Calculated properties

As measured, GaN (P63mc) has a band gap of 3.4 eV (wurtzite, optical). RPBE gives hexagonal GaN a calculated minimum direct band gap of 1.636 eV.

SevenNet-l3i5 (machine-learned potential) gives VCo2NiSi2 (Pmn21) a volume of 11.7 Å³/atom.

PET-OMat-S (machine-learned potential) gives tetragonal Fe6PtNi (P4/mmm) (remark: doubtful: it relaxed to a cell whose proportions differ from the given one's by over 8%) a volume of 12.3 Å³/atom.

GGA-PBEsol gives monoclinic HfTi2VO8 (Pm) (uniaxial ε_[100] = +2.4%, ε⊥ = 0) a magnetization M of 0.08 μB/atom.

WC predicts that cubic AgGa (Pm-3m) has an average DOS within approximately ±0.2 eV of the Fermi level of 0.365 states/eV per atom.

GGA-PBEsol predicts that K2TaNbO6 (Fm-3m) has a calculated minimum direct band gap of 1.766 eV.

WC gives hexagonal ZrNbB4 (P6/mmm) (lattice fixed to that of TiNbB4) an average DOS within approximately ±0.2 eV of the Fermi level of 0.200 states/eV per atom.

GGA-PBEsol gives Ga4As3P (Cm) a hole effective mass (harmonic mean over directions) of 0.127 m₀.

GGA-PBEsol predicts that cubic NaMnH3 (Pm-3m) (remark: not the ground state) has a lattice parameter a of 3.693 Å, a mass per unit volume of 2.669 g/cm^3, a mean nearest-neighbor separation of 1.999 Å, a min. H–1NN distance of 1.846 Å and a distance from hydrogen to the furthest atom in its first coordination sphere of 1.846 Å.

SevenNet-0 (machine-learned potential) gives cubic ordered Sc0.75In0.25N (Pm-3m) a volume of 11.9 Å³/atom.

GGA-PBEsol gives tetragonal ordered Sn0.5Ge0.5O2 (I41md) (-1.5% (001) biaxial strain) a strain perpendicular to the (001) plane of 1.025 %.

PBE+D3(BJ) predicts that hexagonal WSeTe (P63mc) (-1.5% (0001) biaxial strain) has a strain perpendicular to the (0001) plane of 0.626 %.

SevenNet-0 (machine-learned potential) predicts that orthorhombic ordered TiSn0.5Si0.5O4 (Pmmm) has a volume of 10.6 Å³/atom.

SevenNet-l3i5 (machine-learned potential) predicts that monoclinic ordered SbAl0.5Ga0.5N2 (Pm) has a formation energy per atom of -0.18 eV/atom.

When unstrained LaRu3Si2 (phase not stated) is measured, the band gap is 0 eV (a metal, no gap). GGA-PBEsol gives LaRu3Si2 (P6/mmm) (+3% uniaxial strain along [0001], other dimensions held) a calculated bandgap of 0.00 eV.

LDA predicts that trigonal AgAuCu2Sn4 (P3m1) (lattice fixed to that of CoAuCu2Sn4) has an average DOS within approximately ±0.2 eV of the Fermi level of 0.344 states/eV per atom.

GGA-PBE gives MnFe2Ni3 (Pmma) a lattice parameter a of 5.057 Å, a b-axis lattice constant of 2.523 Å, a c-axis length of 10.72 Å, a mass per unit volume of 8.322 g/cm^3, a mean nearest-neighbor separation of 2.518 Å and a min. Mn–1NN distance of 2.523 Å.

In experiments on Y2O3 (Ia-3), the volume is 14.90 Å³/atom (295 K, diffraction). GGA-PBEsol gives rhombohedral Y2O3 (R-3c) a volume of 14.3 Å³/atom.

GGA-PBE gives monoclinic ordered In0.5Ga0.5P0.25Sb0.25As0.5 (C2) ([010] axis strained uniaxially by +0.5%) a distance from phosphorus to the furthest atom in its first coordination sphere of 2.592 Å and a mean transverse normal strain of -0.160 %.

PBE+D3(BJ) predicts that triclinic Zr3Se2S4 (P-1) has a volume of 22.6 Å³/atom.

PET-OMAD-S (machine-learned potential) gives rhombohedral ordered MgZr0.5Ti0.5S3 (R3) ([11-20] axis strained uniaxially by -2%) a strain energy per atom of 2.055 meV per atom and a uniaxial tensile stress (negative in compression) of -1.685 GPa.

WC gives Mo3NbN4 (Pm-3m) a volume of 10.2 Å³/atom.

r²SCAN+rVV10 gives orthorhombic MgCo3O4 (Pmm2) (under an applied pressure of 10 GPa) an average DOS within approximately ±0.2 eV of the Fermi level of 0.323 states/eV per atom, a DOS spin polarization near EF of -68.24 % and a largest local magnetic moment (spin contribution) of 2.623 Bohr magnetons.

SevenNet-l3i5 (machine-learned potential) predicts that SiCO4 (C2221) (at 15 GPa) has a volume of 8.8 Å³/atom.

LDA predicts that tetragonal ZrCd2 (I4/mmm) (+3% (001) biaxial strain, out-of-plane dimension fixed) has an average DOS within approximately ±0.2 eV of the Fermi level of 0.691 states/eV per atom and a mean Fermi speed of 4.992 10⁵ m/s.

GW (G0W0@PBE) gives tetragonal BaPbZr2O6 (P4/mmm) a calculated minimum direct band gap of 4.503 eV.

GGA-PBE gives cubic perovskite CsCaF3 (Pm-3m) (remark: doubtful) a hole effective mass (harmonic mean over directions) of 3.663 m₀.

SCAN predicts that LuGaO3 (Cm) has an effective mass of electrons of 0.41 m₀.

PET-MAD-S 1.6 (machine-learned potential) predicts that hexagonal Pt4GePb (P-6m2) has a lowest Γ-point phonon frequency excluding acoustic modes (imaginary reported as negative) of -70.14 cm-1.

HSE06@PBE gives monoclinic AlTaO4 (P2/c) a calculated bandgap of 5.44 eV.

GGA-PBE predicts that cubic La3GdPt4Bi4 (P-43m) has a lattice parameter a of 6.929 Å, a mass per unit volume of 10.93 g/cm^3, a mean nearest-neighbor separation of 2.979 Å, a min. Gd–1NN distance of 2.935 Å and a distance from gadolinium to the furthest atom in its first coordination sphere of 2.935 Å.

PET-OMat-S (machine-learned potential) gives a free-standing 2D crystal of InTe a lowest Γ-point phonon frequency excluding acoustic modes (imaginary reported as negative) of 30.45 cm-1.